First-principles data

| crystal | symmetry | system | functional | remark | result | experimental value |
|---|---|---|---|---|---|---|
| Ti2InO | P63/mmc | - | SG4 | without LO-TO splitting | highest zone-center phonon 480 cm-1 | - |
| HfPt | P4/nmm | - | DFT-r2SCAN | - | volume 18.9 Å³/atom | HfPt (Pm-3m): volume = 16.85 Å³/atom (diffraction) |
| Rb2PdH6 | Fm-3m | - | PET-OMat-S+D3(BJ) (machine-learned potential) | - | formation energy -0.26 eV/atom | - |
| Sr2As2O2S3 | C2/m | - | MACE-MPA-0 (machine-learned potential) | - | lowest optical phonon at the zone centre (negative if imaginary) -153.5 cm⁻¹ | - |
| ω-Nb | P6/mmm | -1.5% uniaxial strain along [1-100] | GFN1-xTB (tight binding) | without LO-TO splitting | highest zone-center phonon 140 cm-1 | - |
| rock-salt titanium mononitride | Fm-3m | +2.4% shear strain between [001] and [110] | DFT-r2SCAN | - | computed band gap 0.00 eV | unstrained TiN (rock-salt (B1), Fm-3m): band gap = 0 eV (a metal, no gap) |
| YSF | Pnma | -2% biaxial strain in the (001) plane | DFT-PBEsol | - | lowest optical phonon at the zone centre (negative if imaginary) 42.65 cm⁻¹; mean electronic relative permittivity 4.692; long-wavelength refractive index (mean over directions) 2.166 | - |
| RbLiI2 | Cmcm | - | DFT-r2SCAN | - | electron effective mass 0.34 m_e | - |
| Ba3OSe2 | P-3m1 | - | DD-RSH-CAM | - | computed smallest direct gap 3.498 eV | - |
| InRuIrSn | Imm2 | - | SevenNet-l3i5 (machine-learned potential) | - | highest zone-centre vibration of the computed cell 175.4 cm⁻¹ | - |
| GaAl2N2P | Cm | +1.2% biaxial strain in the (100) plane | DFT-r2SCAN | - | energy relative to the unstrained cell 3.599 meV/atom; mean in-plane stress, positive in tension 3.629 GPa | - |
| HfTi2Cu2NiAl3 | Amm2 | - | DFT-HSE06 | - | volume 15.0 Å³/atom | - |
| KYIn2I5Cl | P1 | - | DFT-HSE06 | - | computed band gap 3.48 eV | - |
| Ba3In2As3P | C2 | at 1 GPa | HISS | - | computed band gap 1.80 eV | - |
| ordered Sc0.5Al0.5N | P4/mmm | +1.2% biaxial strain in the (001) plane | PET-MAD-S 1.6 (machine-learned potential) | - | volume 10.1 Å³/atom | - |
| Ti3C2 | R3m | - | DFT-r2SCAN | - | volume 12.1 Å³/atom | - |
| SnSi7 | R3m | on the lattice of GeSi7 | DFT-HSE06 | doubtful | computed band gap 0.22 eV | - |
| cubic cesium hafnium bromide | - | started as I4/m | DFT-PBEsol | - | energy relative to the Fm-3m structure -0.02 meV/atom | - |
| Ga2AlBP4 | R3m | -0.75% biaxial strain in the (11-20) plane | DFT-r2SCAN | doubtful | mean electronic relative permittivity 9.057; long-wavelength refractive index (mean over directions) 3.010 | - |
| HfMoGe4 | C2/m | - | PET-OMat-S (machine-learned potential) | - | bulk modulus 124 GPa | - |
| PdIn2 | I4/mcm | +1.6% biaxial strain in the (100) plane | DFT-HSE06 | - | computed band gap 0.00 eV | - |
| TiGe3C4 | R3m | on the lattice of TiSi3C4 | HSEsol | - | computed smallest direct gap 2.495 eV | - |
| CdMg2S2Se | R3m | - | DFT-PBEsol | - | lowest optical phonon at the zone centre (negative if imaginary) 43.46 cm⁻¹ | - |
| BaSrZnSeO6 | F-43m | - | MACE-MPA-0+D3(BJ) (machine-learned potential) | doubtful: the cell and its end members may not have kept one structure | energy of mixing from Ba2ZnSeO6 and Sr2ZnSeO6 in the Fm-3m structure 9.558 meV/atom | - |